Calculated properties

NaMg₄SbBi₂ in P4/mmm by DFT (LDA) -> mean atomic volume 28.9 A^3/atom
AgAlS₂ in R3̄m, ε_[11̄00] = -1.2%, uniaxial by DFT-PBEsol -> mean atomic volume 19.1 A^3/atom [lab value: unstrained AgAlS2 (P3m1): volume 18.14 Å³/atom (diffraction)]
Rb4HClBr2 in P2/m by r²SCAN+D4 -> calculated lowest direct band-gap energy E_dir 4.222 eV
fluorite-type NiSi₂ by DFT-PBEsol -> lowest q = 0 optical phonon frequency ν_opt (minus sign if imaginary) 310.3 cm-1
Ba₂CoIr₃Cu₂ in Pm by SevenNet-l3i5 (machine-learned potential) -> G_VRH 30.48 GPa, polycrystalline Young's modulus (Hill) 81.31 GPa, maximum zone-centre vibrational frequency of the computational cell 256.5 cm-1, E_mix (ref. BaIr₂Cu and BaCo₂Cu, both R3m) 7.579 meV per atom, Poisson's ratio νH in the Hill approximation 0.334, longitudinal wave speed cL in a polycrystal 3.512 km/s
BaCu₂ in Cmmm by DFT-HSE06 -> calculated energy band gap 0.00 eV
ZrSn2S4Se2 in P3m1, at 2 GPa by B1WC -> calculated lowest direct band-gap energy E_dir 1.997 eV
hexagonal WC in P-6m2, +2.4% uniaxial strain along [0001], other dimensions held by DFT-PBEsol -> D(E) averaged from about 0.2 eV below to about 0.2 eV above EF 0.136 states/eV per atom, E_strained − E_unstrained 17.23 meV per atom, σ (uniaxial, tension positive) 21.92 GPa
stannite Cu₂ZnGeSe₄ in I4̄2m, (001) in-plane biaxial strain of +1% by DFT-r2SCAN -> lowest q = 0 optical phonon frequency ν_opt (minus sign if imaginary) 62.95 cm-1
ordered WSi₀.₅Ge₀.₅ in Pmmm by DFT-PBEsol -> D(E) averaged from about 0.2 eV below to about 0.2 eV above EF 0.651 states/eV per atom, mean carrier speed at the Fermi energy 6.570 10⁵ m/s, G_VRH 74.42 GPa, polycrystalline Young's modulus (Hill) 200.8 GPa, unscreened plasma energy averaged over polarisation directions 8.131 eV, direction-averaged ρλ 5.933 10⁻¹⁶ Ω m²
BaAgSn in P6̄m2 by DFT-HSE06 (remark: doubtful: it includes the strain energy of another functional's geometry) -> E_form -0.52 eV per atom
TaPd in P4/mmm by rMS-RPBEl -> E_form -0.34 eV per atom